Calculated properties

| formula | symmetry | case | method | result | observed |
|---|---|---|---|---|---|
| chalcopyrite CuBS2 | - | point defect Te_B, 1 in 8 | MACE-MPA-0 (machine-learned potential) | substitution energy E_sub 3.00 eV | - |
| Y2PdCuAl4 | Amm2, no. 38 | - | DFT-PBEsol | Debye temperature derived from elastic moduli 425.3 K | - |
| K4W2OCl10 | Fmmm | Se substituting for Cl (3-fold site), 1 in 20 | DFT (r2SCAN) | electronic density of states near the Fermi level (within about 0.4 eV) 0.518 states/eV per atom | - |
| silver aluminum sulfide | P3m1, no. 156 | point defect Te_Al, 25% Te | hybrid DFT (HSE06) | calculated max. energy gap near EF 0.733 eV; calculated HOMO-LUMO gap 0.000 eV | undoped AgAlS2 (chalcopyrite, I-42d): band gap = 3.13 eV |
| Ir5RhAl6 | Cmmm | - | DFT-PBEsol | Debye temperature derived from elastic moduli 419.6 K | - |
| Hf2Ti4In2C | I4/mmm | (101) surface, 4.9 Å film | hybrid DFT (HSE06) | workfunction 3.82 eV | - |
| ordered ZrRhSb0.25As0.75 | P-43m, no. 215 | - | DFT (r2SCAN) | shear sound speed (polycrystalline) 2.835 km s⁻¹; Debye temperature derived from elastic moduli 352.6 K | - |
| Rh6CuAl5 | Cmmm, no. 65 | - | PET-MAD-S 1.6 (machine-learned potential) | bulk modulus B 185 GPa | - |
| LaScNi4 | F-43m, no. 216 | neutral point defect V_Ni, 24-atom cell | DFT-PBEsol | electronic density of states near the Fermi level (within about 0.4 eV) 0.733 states/eV per atom | - |
| Fe2Pt5Ni5 | C2/m, no. 12 | neutral point defect V_Pt (next to 2 Fe, 7 Ni and 3 Pt), 36-atom cell, from the pure elements | DFT-PBEsol | formation enthalpy 1.98 eV | - |
| chromium gallium carbide MAX phase | - | point defect Ni_Ga, 1 in 8 | PET-OMat-S (machine-learned potential) | substitution energy E_sub 0.66 eV | - |
| ordered Mg0.4Cd0.6S0.8Se0.2(11-20) surface | R3m, no. 160 | 8.2 Å film | PET-OMAD-S (machine-learned potential) | surface energy per unit area 0.45 J m-2 | - |
| ordered Cd0.5Hg0.125Zn0.375Se | P3m1, no. 156 | neutral point defect Hg_Zn (site 2 of 3), 48-atom cell | DFT (LDA) | calculated HOMO-LUMO gap 0.015 eV | - |
| LaRhPdIn2 | P4/nmm, no. 129 | - | DFT (r2SCAN) | volume 22.5 A^3/atom | - |
| BaMnRuP2 | I-4m2, no. 119 | - | DFT-PBEsol | electronic density of states near the Fermi level (within about 0.2 eV) 0.650 states/eV per atom; spin polarisation in the vicinity of the Fermi level -52.44 %; largest single-site spin moment (m_max) 1.659 Bohr magnetons | - |
| ordered In0.25Al0.75P0.5Sb0.5 | P3m1, no. 156 | neutral point defect Sb_In, 32-atom cell | DD-RSH-CAM | calculated max. energy gap near EF 0.341 eV; calculated HOMO-LUMO gap 0.341 eV | - |
| SrFeRhAs2 | I-4m2 | (100) surface, 6.0 Å film | hybrid DFT (HSE06) | magnetic moment per atom 0.52 μB/atom | - |
| ordered In0.25Al0.75As0.5Sb0.5 | Cmm2, no. 35 | point defect Zn_Al (site 1 of 2), 1 in 12 | hybrid DFT (HSE06) | calculated max. energy gap near EF 1.074 eV; calculated HOMO-LUMO gap 0.000 eV | - |
| ordered Ta0.9375Nb0.0625 | Cmmm, no. 65 | - | optB88-vdW | electronic density of states near the Fermi level (within about 0.4 eV) 1.370 states/eV per atom | - |
| magnesium ditelluride | Pnnm, no. 58 | - | DFT (r2SCAN) | volume 30.5 A^3/atom | MgTe2 (Pa-3): volume = 28.89 Å³/atom (diffraction) |
| Ru2IrO6 | - | (0001)-cut slab, about 8 Å thick ({111} on the underlying cubic axes), with Se for the outermost O | DFT-PBEsol | magnetic moment per atom 0.33 μB/atom | - |
| HC2N3 | Cmc21 | (110) surface, 3.9 Å film | DFT-PBEsol | CBM depth below vacuum 3.89 eV | - |
| Au5Cu | P-62m, no. 189 | neutral point defect V_Au (next to 10 Au and 2 Cu), 36-atom cell | DFT-PBEsol | electronic density of states near the Fermi level (within about 0.4 eV) 0.339 states/eV per atom | - |
| Mg4Rh2AuCu | R-3m | Cd substituting for Mg (14-fold site), 1 in 16 | hybrid DFT (HSE06) | electronic density of states near the Fermi level (within about 0.4 eV) 0.316 states/eV per atom | - |